{"formula": "BeHg4STe4", "sg": "Imm2", "xc": "optB86b-vdW", "remark": "doubtful: it includes the strain energy of another functional's geometry", "ΔH_f [eV atom⁻¹]": -0.1}
{"formula": "Fe4CoNiB4", "sg": "C2/m", "xc": "GGA-PBEsol", "ΔH_f [eV atom⁻¹]": -0.3}
{"formula": "BaSiN2", "sg": "I-42d", "case": "(110) biaxial strain, ε = +2.4%", "xc": "PET-OMat-S (machine-learned potential)", "remark": "without LO-TO splitting", "highest optical phonon frequency at Γ [cm^-1]": 920}
{"formula": "tantalum selenide (Ta2Se5)", "sg": "C2/m", "xc": "rSCAN", "remark": "doubtful: it includes the strain energy of another functional's geometry", "ΔH_f [eV atom⁻¹]": -0.5}
{"formula": "manganese iron zinc nitride (MnFe2ZnN)", "sg": "P4/mmm", "xc": "r²SCAN", "remark": "without LO-TO splitting", "highest optical phonon frequency at Γ [cm^-1]": 718}
{"formula": "YIrGa5", "sg": "P4/mmm", "xc": "MACE-MPA-0 (machine-learned potential)", "ΔH_f [eV atom⁻¹]": -0.6}
{"formula": "BaAgSO", "sg": "Pmmm", "xc": "LDA", "volume per atom [Å³ per atom]": 21}
{"formula": "cesium zinc arsenide (CsZnAs)", "sg": "P6_3/mmc", "xc": "PET-OMat-S (machine-learned potential)", "Hill-averaged shear modulus G_H [GPa]": 16.31, "E_VRH [GPa]": 40.38, "C11 [GPa]": 64.85, "C12 [GPa]": 18.69, "C13 [GPa]": 7.68, "C33 [GPa]": 42.06}
{"formula": "zinc-blende BeS", "case": "(111) biaxial strain, ε = -1.5%", "xc": "GGA-PBEsol", "volume per atom [Å³ per atom]": 14}
{"formula": "Rh4Ni", "sg": "I4/m", "case": "at 5 GPa", "xc": "MACE-MPA-0 (machine-learned potential)", "volume per atom [Å³ per atom]": 13}
{"formula": "yttrium silver sulfide (YAgS2)", "sg": "P3m1", "xc": "r²SCAN", "volume per atom [Å³ per atom]": 23}
{"formula": "HfSiC2", "sg": "P6_3mc", "xc": "GGA-PBEsol", "remark": "doubtful: two programs disagree under PBEsol", "mean κ_lat (T = 300 K) [W/(m K)]": 30.70, "phonon thermal conductivity κ_ph in the plane normal to c at 300 K [W/(m K)]": 36.82, "c-axis phonon thermal conductivity κ_ph at T = 300 K [W/(m K)]": 18.44, "isotopically pure lattice thermal conductivity κ_pure at 300 K, averaged over x, y and z [W/(m K)]": 31.47}
{"formula": "Hf3Pt2SSe9", "sg": "P3m1", "xc": "r2SCAN+rVV10", "remark": "without LO-TO splitting", "highest optical phonon frequency at Γ [cm^-1]": 306}
{"formula": "hafnium oxide (HfO2)", "sg": "Pa-3", "xc": "HSE06", "volume per atom [Å³ per atom]": 11, "experimental value": "HfO2 (P21/c): volume = 11.53 Å³/atom (diffraction)"}
{"formula": "Pd-Ag compound PdAg", "sg": "P-6m2", "xc": "GGA-PBEsol", "electron-phonon resistivity at 300 K [μΩ·cm]": 3}
{"formula": "CuC4N2H4Cl2", "sg": "C2/m", "case": "at 6 GPa", "xc": "r2SCAN+D4", "maximum spin magnetic moment on a single atom [Bohr magnetons]": 0.602}